Simulation summary

At the HSE06 with spin-orbit coupling where it matters, at 300 K level, Be2Sn2As3P (C2) shows a valence-band DOS effective mass m_d* from HSE06 of 0.29 m0. At the r2SCAN level, DyGe6Mn6 (P6/mmm, #191) (remark: 4f moments left out) shows a largest local moment of 2.45 μ_B, a net magnetization of 0.00 T, an absolute spin polarisation at the Fermi level of 0.00 % and an energy by which FM order is favored over the best competing order of -18 meV per magnetic atom. Measurements on DyGe6Mn6 (P6/mmm) find an ordered moment of 9 μB (for Dy, 2 K, neutron diffraction). At the r2SCAN level, the (111) surface of ZrZnAl2 (P4/mmm) shows a surface energy of 1.70 J m⁻². According to HSE06, O7Tb2Zr2 (Fd-3m, #227) (remark: 4f levels left out) has a calculated lowest direct bandgap of 4.58 eV and a calculated electronic band gap E_g with SOC included of 4.53 eV. At the r²SCAN+U level, LuO32Ti7V16 (I-42m, #121) shows an E_form of -2.70 eV/atom. At the r2SCAN level, NaBeAs (P4/nmm) shows a total magnetic moment per atom of 0.00 μB/atom. At the r2SCAN level, Co3Ni9P4 (P1, #1) shows a shear modulus of 66 GPa and a modulus of elasticity of 178 GPa. According to G₀W₀@r²SCAN, O3SbSc (Pmmn, #59) has an offset of the lowest direct bandgap above the fundamental bandgap in one-shot GW before excitonic corrections of 0.17 eV. According to r2SCAN, IrNi2 (I4/mmm, #139) has a mass per unit volume of 14.24 g cm⁻³, an energy relative to competing phases of 73 meV atom⁻¹, a cohesion energy of 5.42 eV/atom and a DOS at the Fermi level of 1.01 per eV per atom. At the r2SCAN level, NTaTi (P-3m1, #164) shows an E_form of -1.24 eV/atom. At the r²SCAN+rVV10 level, S27Y26 (Fm-3m, #225) (spin-restricted) shows a mass per unit volume of 4.68 g cm⁻³, a cohesion energy of 6.03 eV/atom and a DOS at the Fermi level of 0.454 per eV per atom. At the HSE06 level, Dy6IrO12 (R-3) (remark: 4f levels left out) shows a calculated lowest direct bandgap of 2.13 eV and a calculated electronic band gap E_g with SOC included of 1.86 eV. At the r²SCAN+rVV10 level, a (041)-oriented surface of Br3Sm (Cmcm, #63) shows a surface energy of 0.19 J m⁻². According to r2SCAN, K2N2O5 (P1, #1) has a volume per atom of 16.6 Å3/atom. At the r2SCAN level, a (100)-oriented surface of LaMg5Zn2 (Immm, #71) shows a surface energy of 0.91 J m⁻². At the r2SCAN level, a neutral vacant sulfur site in AuLiS (Fddd, #70) (S-rich growth conditions) shows an E_form of 2.19 eV. At the r2SCAN level, IrO6Sr2Ta (C2/m, #12) shows a volume per atom of 12.6 Å3/atom. At the r2SCAN level, AgSeCN (R3m) shows a mass per unit volume of 3.45 g cm⁻³, an energy relative to competing phases of 385 meV atom⁻¹ and a cohesion energy of 4.12 eV/atom. At the derived from HSE06, and from the study of doping limits (r²SCAN+rVV10, against HSE06's band edges) level, CdIn4Sb4Se (R3m) shows a Fermi energy range ΔE_F between the two doping limits of 0.86 eV. According to HSEsol, Ag8BGa7S8Te8 (P1, #1) has a total magnetic moment per atom of 0.00 μB/atom. According to r2SCAN, a (0001)-oriented surface of Ca7FeO48Ru16 (P-31m, #162) has a surface energy of 0.84 J m⁻². At the r2SCAN level, a (021)-oriented surface of GeSiZr3 (Cmmm, #65) shows a work function of 4.07 eV. According to r2SCAN, Hf2TcGa2 (Pbam) has a shear modulus of 91 GPa and a modulus of elasticity of 229 GPa. According to r2SCAN, a (116)-oriented surface of Ag2PtY3 (P4/mmm, #123) has a surface energy of 1.13 J m⁻². According to r²SCAN+rVV10, a (001)-oriented surface of Ga2Zr (I41/amd, #141) has a surface energy of 1.46 J m⁻². At the r2SCAN level, a helium interstitial in GeIr (Pnma, #62) (remark: in a cell of 16 atoms) shows a binding energy E_b of one inserted He atom of -2.68 eV and a partial atomic volume of a single added He atom of 7.4 Å³. According to r2SCAN, LiCu2Ge (Fm-3m) has an E_form of -0.17 eV/atom. According to r2SCAN, BaLiLuS3 (C2/m, #12) has a mass per unit volume of 4.89 g cm⁻³, an energy relative to competing phases of 23 meV atom⁻¹ and a cohesion energy of 5.00 eV/atom. According to r2SCAN, Co8VY3 (R-3m, #166) has a volume per atom of 14.9 Å3/atom. According to r2SCAN, NbSiW (Pnma, #62) has an average formation energy E_f for a vacancy set of 1.58 eV. According to the study of a defect (r²SCAN, against HSE06's band edges, with one trapped carrier's self-interaction removed), a magnesium interstitial in La6O12W (R-3, #148) has a ΔE_f of the defect at midgap under optimal growth conditions for its formation of -0.24 eV and an energy to form the interstitial from its elemental reservoir at a mid-gap Fermi level of -2.41 eV. At the HSE06 level, AgCuCdSiTe4 (I-4) shows a valence band complexity factor N_v*K* from HSE06 of 1.5, a smallest principal hole effective mass (HSE06) of 0.39 m0, a HSE06-calculated hole mass m_h along the highest-mass direction of 0.47 m0, a minimum vertical separation between the two highest valence bands near the VBM (HSE06) of 0.01 eV, an assured hole Fermi surface complexity factor (HSE06) of 1.5 and an assured HSE06 hole DOS effective mass of 0.59 m0.